DFT results

Within MACE-MPA-0 (machine-learned potential), Pd<sub>3</sub>Se<sub>4</sub> (space group #12) is found to have a volume of 20 Å³/atom. Within HISS, A15 trimolybdenum silicide (space group #223) is found to have a volume of 14 Å³/atom. In experiments on it, the volume is 14.58 Å³/atom (diffraction). Co3PdTe8 (space group C2/m) (+1.6% uniaxial strain along [010]) was studied in GGA-PBEsol, where its volume equals 22 Å³/atom. Within MACE-MPA-0 (machine-learned potential), Ba<sub>2</sub>NbMoO<sub>6</sub> (space group #225) (under 20 GPa) (remark: not the ground state) is found to have a volume of 13 Å³/atom.